At the r²SCAN+rVV10 level, B2 Ir6 Sn5 (P-62m, No. 189) shows a density ρ of 13.82 g/cm3, an E_hull (compound itself excluded from the hull) of -5 meV/atom, an energy of cohesion of 6.12 eV atom⁻¹ and a N(EF) of 0.19 per eV per atom.

At the r²SCAN+rVV10 level, NaBF4 (sodium tetrafluoroborate) (P6222, No. 180) shows a V/N of 13.3 Å³/atom. When NaBF4 (Cmcm) is measured, the volume is 12.11 Å³/atom (diffraction).

According to DD-r²SCANH with spin-orbit coupling, tetragonal CsPb2Br5 has a smallest vertical gap relative to the band gap Eg, both from DD-r2SCANH of 0.21 eV.

According to r²SCAN, from the Fermi surface, La2C2H (C2/c, No. 15) has an average Drude plasma frequency of 2.27 eV.

At the an independent-particle absorption spectrum (r²SCAN, shifted to HSE06's gap) level, Br1 S1 Sc1 (Cmcm, No. 63) shows a birefringence value (Δn) at λ = 589 nm of 0.210, a real part of the complex refractive index at 589 nm of 2.26 and a calculated energy of the absorption threshold above the fundamental gap of 0.17 eV.

At the r²SCAN+rVV10, for the best-conducting or the mean polarisation level, H1 Sc1 Si1 (Cmcm, No. 63) shows a lowest plasmon energy ħω_p (highest-conductivity or averaged polarization) of 16.83 eV.

According to r²SCAN+rVV10, PbCN2 (lead cyanamide) (P21/m, No. 11) has a V/N of 16.2 Å³/atom. In the lab, PbCN2 (Pna21) shows a volume of 15.75 Å³/atom (diffraction).

At the DFT-HSE06 level, SbAsO3 (P21/c) shows a calculated electronic band gap of 4.33 eV.

At the Boltzmann equation in PET-MAD, on a structure that the potential relaxed and DFT didn't level, Ca1 La2 O2 S2 (R-3m, No. 166) (temperature: 300) shows a fractional contribution of the wave-like channel to κph at T = 300 K from the BTE using a machine-learning potential (MLP) of 2 %, a proportion of heat-carrying phonon scattering due to 4-phonon interactions at 300 K (Peierls-Boltzmann equation, machine-learning force field) of 5 % and a κ-weighted median phonon MFP (MLIP, BTE, 300 K) of 24.2 nm.

At the DFT-r2SCAN level, Al2 Bi2 O7 Rb2 (P-3m1, No. 164) shows a calculated electronic band gap of 3.68 eV.

At the r²SCAN, averaged at 300 K level, As1 Ca1 H1 Mn1 (P4/nmm, No. 129) shows an average hole effective mass of 0.76 mₑ.

According to DFT-r2SCAN, Li2Al (Cmcm) has a ΔEf of -0.14 eV atom⁻¹.

According to r²SCAN+rVV10, La1 Li1 S2 (R-3m, No. 166) has a V/N of 22.9 Å³/atom.

According to r²SCAN, of the electrons alone, NbOF3 (niobium oxytrifluoride) (Cmcm, No. 63) has a birefringence δ of 0.356 and an index of refraction of 1.849.

At the DFT-HSE06 level, Ba2 Sn1 (Pnma, No. 62) shows a V/N of 44.5 Å³/atom.

At the DFT-r2SCAN level, Cl1 I1 Zn1 (I212121, No. 24) shows an average lattice thermal conductivity κL at 300 K without isotope scattering (Boltzmann transport equation, r2SCAN) of 0.48 W m-1 K-1 and a r2SCAN BTE 4ph share of heat-carrying phonon scattering at T = 300 K of 44 %.

At the DFT-r2SCAN level, MgPtSn (F-43m) shows a V/N of 20.8 Å³/atom.

At the DFT-r2SCAN level, Br2 O4 Sr1 (Fddd, No. 70) shows a density ρ of 4.43 g/cm3, an E_hull (compound itself excluded from the hull) of 228 meV/atom and an energy of cohesion of 3.08 eV atom⁻¹.

At the DFT-PBEsol level, Cs1 Pb1 Pd5 S2 (P4/mmm, No. 123) shows a density ρ of 8.82 g/cm3 and a N(EF) of 0.54 per eV per atom.

At the DFT-r2SCAN level, ScRh2Ge2 (I4/mmm) shows a ΔEf of -0.81 eV atom⁻¹.

At the DFT-PBEsol level, H3 Sc2 (P-4m2, No. 115) shows a magnetic moment per atom of 0.00 μB/atom.

At the DFT-r2SCAN level, Ga1 O6 Sb1 Zn2 (R3, No. 146) shows a ΔEf of -1.73 eV atom⁻¹.

At the DFT-r2SCAN level, hexagonal yttrium oxysulfide (P-3m1, No. 164) (temperature: 300, grain: 20) shows a lattice thermal conductivity along the most conductive direction at 300 K (BTE, r2SCAN) of 17.54 W m-1 K-1, an average lattice thermal conductivity κL at 300 K without isotope scattering (Boltzmann transport equation, r2SCAN) of 15.94 W m-1 K-1, a r2SCAN BTE 4ph share of heat-carrying phonon scattering at T = 300 K of 3 % and a phonon mean free path at 50% cumulative lattice thermal conductivity at 300 K (BTE, r2SCAN) of 57.5 nm.

According to DFT-HSE06, RbHgF3 (P21/m) has a calculated electronic band gap of 4.05 eV.